r2SCAN meta-GGA run on InWO4 (P2/c) finished: modulus of rigidity = 62 GPa, E = 163 GPa
r2SCAN+rVV10 run on ordered InAs₀.₇₅P₀.₂₅ (#215) finished: density = 5.41 g/cm^3, E_compound − E_competing phases = 3 meV atom⁻¹, atomisation energy per atom = 3.26 eV/atom
r2SCAN meta-GGA run on Ag3 Hg2 In3 Te8 (#81) finished: cell volume per atom = 34.4 A^3/atom
DFT (PBEsol) run on Ni3ZnC (Pm-3m) finished: modulus of rigidity = 65 GPa, E = 178 GPa
r2SCAN+rVV10 run on La5 Sb1 Te4 (#87) finished: modulus of rigidity = 28 GPa, E = 72 GPa
HSE06 hybrid DFT run on N3 Sc1 Y2 (#164) finished: calculated lowest direct bandgap = 1.63 eV
the Boltzmann equation for a metal (r2SCAN, scaled by Ziman's formula, with PBEsol's spin-orbit correction) run on Hf5BSb3 (P63/mcm) finished: electrical resistivity due to phonon scattering at 77 K in the Ziman approximation, using r2SCAN with any correction for spin-orbit interaction = 9.25 micro-ohm cm
r2SCAN meta-GGA run on Zr3Ni3Sb4 (I-43d) finished: thermal-conductivity-weighted median phonon mean free path at room temperature from r2SCAN BTE calculations = 27.1 nm, four-phonon contribution to the total scattering rate of heat-carrying phonons at room temperature (BTE, r2SCAN) = 5.1 %
isotropic Eliashberg theory in r2SCAN run on N3 Sc2 Ti1 (#164), spin-orbit: if heavy finished: r2SCAN-based isotropic Migdal–Eliashberg critical temperature corrected for spin-orbit interaction where applicable = 0.4 K
r2SCAN+U run on As1 Bi1 Ni1 O5 (#2) finished: modulus of rigidity = 41 GPa, E = 104 GPa
r2SCAN meta-GGA run on Ca1 Rh2 Si2 (#139) finished: density = 6.04 g/cm^3, E_compound − E_competing phases = -115 meV atom⁻¹, atomisation energy per atom = 5.51 eV/atom, total density of states (TDOS) at E_F = 0.28 per eV per atom
r2SCAN meta-GGA run on PtGe2 (Pnnm) finished: modulus of rigidity = 59 GPa, E = 154 GPa
strained cells' stresses (r2SCAN+rVV10) run on Se1 Te2 Zn3 (#44), temperature: 900, bands: hse06, carriers: holes, doping: 19 finished: longitudinal elastic constant supplied to AMSET = 92 GPa
r2SCAN meta-GGA run on Ta7Fe6 (R-3m) finished: modulus of rigidity = 97 GPa, E = 251 GPa [observed: Young's modulus 257 GPa (nanoindentation)]
HSE06 hybrid DFT run on BaSrZrSnO6 (F-43m), carriers: electrons finished: minimum eigenvalue of the electron effective mass tensor at the HSE06 level = 0.40 mₑ, HSE06 conduction-band effective mass in the heavy-mass direction = 0.40 mₑ, assured electron density-of-states effective mass (HSE06) = 0.39 mₑ, HSE06 Fermi surface complexity factor for electrons = 1.1, assured electron complexity factor (HSE06) = 1, smallest HSE06 direct gap between the first and second conduction bands near the band edge = 0.14 eV
r2SCAN meta-GGA run on Al1 P1 Se1 Zn1 (#160) finished: largest eigenvalue of κ_lat (r2SCAN, phonon BTE, T = 300 K) = 26.86 W/m·K, increase in κ_L from natural abundance to isotopically pure at room temperature in r2SCAN = 5.55 %
r2SCAN meta-GGA run on Al4 Ni1 Zn1 (#141) finished: formation energy from the elements = -0.27 eV/atom
r2SCAN meta-GGA run on Ge1 Pt1 Se1 (#29) finished: largest eigenvalue of κ_lat (r2SCAN, phonon BTE, T = 300 K) = 17.17 W/m·K
HSE06, of the electrons alone, at long wavelengths run on thorium oxide telluride (#129) finished: birefringence Δn = 0.436, refractive index n = 2.734
HSE06 hybrid DFT run on Cu1 N1 O1 Sn1 (#26) finished: cell volume per atom = 16.6 A^3/atom
r2SCAN, from the elastic constants run on ordered CuTe₀.₅Se₁.₅ (#9) finished: longitudinal sound velocity v_l (polycrystalline average) = 3.42 km/s, v_t (polycrystal) = 1.77 km/s, θ_D from the elastic constants C_ij = 202 K
r2SCAN+rVV10 run on chalcopyrite zinc silicon diphosphide(1 0 0) surface finished: E_surf = 1.28 J/m2
r2SCAN meta-GGA run on S2 Sc2 Se1 (#71) finished: r2SCAN phonon thermal conductivity in the a direction at room temperature from Boltzmann transport theory = 12.85 W/m·K, b-axis lattice thermal conductivity at room temperature from the Boltzmann transport equation with r2SCAN = 9.68 W/m·K, phonon thermal conductivity along the c axis at room temperature from r2SCAN Boltzmann transport calculations = 7.43 W/m·K, thermal-conductivity-weighted median phonon mean free path at room temperature from r2SCAN BTE calculations = 36.1 nm, isotropic average of the lattice thermal conductivity tensor at room temperature without isotopic disorder (phonon Boltzmann equation, r2SCAN meta-GGA) = 10.12 W/m·K, four-phonon contribution to the total scattering rate of heat-carrying phonons at room temperature (r2SCAN) = 13.5 %
r2SCAN meta-GGA run on full-Heusler Co₂VGa finished: density = 8.47 g/cm^3, E_compound − E_competing phases = -101 meV atom⁻¹, atomisation energy per atom = 4.56 eV/atom, total density of states (TDOS) at E_F = 0.28 per eV per atom
the bands' velocities (r2SCAN, with PBEsol's spin-orbit correction) run on Hf4 Ir3 Mo1 (#139) finished: bare plasma frequency from the r2SCAN functional, after any correction for spin-orbit effects = 4.27 eV
r2SCAN meta-GGA run on Sc2 Te4 Zr1 (#12) finished: cell volume per atom = 28.7 A^3/atom
Meep, on r2SCAN+rVV10 run on Bi1 Sc1 Te2 (#166) finished: wire-grid polarizer extinction ratio at 248 nm = 23.2 dB, transmission of the wire grid at 248 nm = 44 %
r2SCAN meta-GGA run on osmium diselenide(1 1 1) surface (#205) finished: workfunction = 5.24 eV
r2SCAN meta-GGA run on B2 zirconium cobalt(2 1 0) surface (#221) finished: E_surf = 2.28 J/m2
rev-vdW-DF2 run on Bi2 Ca1 Te4 (#166) finished: net spin moment = 0.00 μB per atom
fully quasi-harmonic phonons in HSE06 (with r2SCAN's k-mesh correction) run on Cu4 Si4 Zr3 (#71) finished: HSE06 fully quasi-harmonic mean linear CTE at room temperature = 10.5 ppm/K
an independent-particle absorption spectrum (r2SCAN, shifted to HSE06's gap) run on Bi7 F11 O5 (#5) finished: calculated absorption onset relative to the band gap = 0.11 eV, refractive-index anisotropy at 589 nm = 0.093, optical constant n at 589 nm = 2.03